Simulation summary

compound, symmetry, case, theory, remark, result, experimental value
CrIr3Ru2, Amm2, -, optB88-vdW, -, density of states within about 0.2 eV of the Fermi energy 0.781 states/eV per atom, -
Co2Mg3Y2, #65, +1.2% shear deformation between [100] and [010], BEEF-vdW, -, density of states within about 0.2 eV of the Fermi energy 0.758 states/eV per atom; strain energy per atom 0.322 meV/atom; stress in shear 0.395 GPa, -
Co3Pd2, P4/mmm, -, LDA (VWN), -, density of states within about 0.2 eV of the Fermi energy 1.257 states/eV per atom; spin polarization near EF -73.01 %; largest local magnetic moment (spin contribution) 1.890 μ_B, -
Ti, R-3m, -, r2SCAN, -, average volume per atom 17.4 Å3/atom, Ti (P63/mmc): volume = 17.66 Å³/atom (diffraction)
Cu3In2Sb, #38, -, r2SCAN, -, mass density 7.997 g/cm³; average nearest-neighbour interatomic distance 2.640 Å; unit-cell edge length a 4.208 Å; lattice parameter b 4.200 Å; c-axis length 12.74 Å; average distance from the Sb site to its 8 nearest neighbors 2.860 Å, -
Ag2CdS2Se2Si, #5, -1.6% [010] uniaxial strain, r2SCAN, -, calculated VBM–CBM gap 1.10 eV, -
Ba2Ag4InGe3, P-4m2, -, r2SCAN, -, density of states within about 0.2 eV of the Fermi energy 0.457 states/eV per atom; polycrystalline shear modulus in the Voigt-Reuss-Hill approximation 26.47 GPa; polycrystalline Young's modulus (Hill) 69.20 GPa; C11 98.71 GPa; C12 26.39 GPa; C13 50.53 GPa, -
Mn2SiV, #123, -, TM, -, density of states within about 0.2 eV of the Fermi energy 0.603 states/eV per atom; average Fermi velocity 2.636 10⁵ m/s; spin polarization near EF -85.89 %; largest local magnetic moment (spin contribution) 0.672 μ_B, -
Co3Hf2NiSi4, #115, -, PBEsol, -, average volume per atom 13.0 Å3/atom, -
MnVSe3, P21/m, +2.25% biaxial strain in the (001) plane, r²SCAN+rVV10, -, density of states within about 0.2 eV of the Fermi energy 0.363 states/eV per atom; largest local magnetic moment (spin contribution) 3.845 μ_B; strain energy per atom 5.021 meV/atom; mean biaxial stress (tension positive) 1.679 GPa, -
Lu6MnAs2, P-62m, -, PET-OMat-S (machine-learned potential), -, average volume per atom 23.2 Å3/atom, -
Pb4Se2SnTe3, #44, "(010) biaxial strain, ε = +4.5%", WC, -, CBM effective mass 0.16 m₀, -
barium selenide (BaSe), #194, -, PBEsol, -, hole eff. mass (directional harmonic avg.) 0.458 m₀, -
RhPdIn2, Fm-3m, -, PET-OMat-S (machine-learned potential), -, relative energy E_rel vs. the P4/mmm (form 1) polymorph 13.21 meV/atom, -
AgC4CuN6, #38, "(001) biaxial strain, ε = +2%", r2SCAN, -, unit-cell edge length a 32.51 Å; lattice parameter b 3.560 Å; c-axis length 5.850 Å; mass density 2.977 g/cm³; average nearest-neighbour interatomic distance 1.313 Å; smallest first-neighbour distance of silver 2.032 Å, -
tin monoxide (SnO), #31, "(100) biaxial strain, ε = -1.5%", LDA, -, calculated direct band gap 1.956 eV, unstrained SnO (P4/nmm): smallest direct gap = 2.27 eV
MgO5V2, #63, pressurized to 12 GPa, r2SCAN, doubtful, hole eff. mass (directional harmonic avg.) 4.103 m₀, -
Bi2Se9Y4, #2, -, MACE-MPA-0+D3(BJ) (machine-learned potential), -, average volume per atom 27.8 Å3/atom, -
Mg2HgZnSeTe3, Pm, -, PET-OMat-S (machine-learned potential), -, average volume per atom 31.9 Å3/atom, -
Al2Au2Cd2Sr, #166, -, HISS, -, density of states within about 0.2 eV of the Fermi energy 0.309 states/eV per atom, -
C6Ti5, #65, -, MACE-MPA-0 (machine-learned potential), -, average volume per atom 9.9 Å3/atom, -
AlCaCuSe3, #8, -, SevenNet-l3i5 (machine-learned potential), -, bulk modulus 50 GPa, -
Al2Ga2S5Se, #5, -, PBEsol, -, bulk modulus 94 GPa, -
S7SnY4, #164, -, vdW-DF-cx, -, calculated VBM–CBM gap 1.56 eV, -